Computed values

CePO4 (space group P21/c) by r2SCANh => calculated band gap 3.0 eV
rutile tin dioxide by RPBE (remark: the highest polar mode's) => TO phonon at Γ 527 cm⁻¹
Hg$_3$AsS$_4$Br (space group No. 186) by vdW-DF3-opt2 => lattice constant a 7.518 Å, lattice constant c 9.215 Å; vs expt.: a = 7.437, c = 9.347 Å (single crystal, 293 K, single-crystal X-ray diffraction)
silver palladium oxide (Ag$_2$PdO$_2$) (space group No. 71), at the r2SCAN geometry by HISS => calculated least direct gap 3.02 eV